Calculated properties

[hybrid DFT (HSE06)] ScAlN₂ in P4/mmm, (110)-oriented surface, 8.6 Å thick: calculated E_g^dir = 2.518 eV
[HSE06@PBE] cubic SrF₂, (111)-oriented surface, 16.6 Å thick: calculated E_g^dir = 8.549 eV
[HSE06@PBE] BiSbTe3 in R3m, sheet, 2 layers: calculated E_g^dir = 0.721 eV
[rev-vdW-DF2] 3R-MoTe₂, two-dimensional (2D) nanosheet, 2-layer-thick film: calculated E_g^dir = 1.032 eV; vs expt.: MoTe2 (P63/mmc): smallest direct gap 1.06 eV (roughly, as the A exciton's energy, at an unstated temperature, by spectroscopic ellipsometry, on exfoliated multilayer flakes)